DFT results

When CuBS2 (I-42d) is measured, the band gap is 3.61 eV (powder, UV-Vis diffuse reflectance). DD-RSH-CAM gives CuBS2 [P21] a computed smallest direct gap of 2.571 eV. sX-LDA predicts that Sr3GeO [Pnma] (+1.5% (001) biaxial strain, out-of-plane dimension fixed) has a computed smallest direct gap of 0.489 eV. evGW0@r2SCAN predicts that C10H10O4Te2 [P-1] (under 1 GPa) has a computed smallest direct gap of 4.955 eV. rev-vdW-DF2 predicts that PbHgS2 [P21/m] has a computed smallest direct gap of 0.581 eV. GW (G0W0@HSE06) predicts that InAl3BP5 [Cm] has a computed smallest direct gap of 2.127 eV. Experimentally, unstrained Cu2ZnSnSe4 (I-4) has a band gap of 1.0 eV. DFT-HSE06 predicts that kesterite-type Cu2ZnSnSe4 (sheared by +4.5% between the [100] and [001] axes) has a computed smallest direct gap of 0.702 eV. DFT-PBEsol predicts that monoclinic RbCN (under 0.5 GPa) has a computed smallest direct gap of 5.121 eV. PBE0 predicts that AuCd2AlTe4 [I-42m] (on the lattice of AgCd2AlTe4) has a computed smallest direct gap of 1.790 eV. In the lab, Mg2GeO4 (spinel, Fd-3m) shows an optical gap of 5.1 eV (film, spectroscopic ellipsometry). DFT-HSE06 gives Mg2GeO4 [Cmc21] a computed smallest direct gap of 5.466 eV. DFT-HSE06 predicts that Cu4P3S4 [P-1] ((001) plane strained biaxially by -2.4%) has a computed smallest direct gap of 2.275 eV. DFT (LDA) predicts that Li2GeI4 [I4/mmm] has a computed smallest direct gap of 0.934 eV. GW (G0W0@HSE06) predicts that Ba2AsH [P4/nmm] has a computed smallest direct gap of 1.590 eV.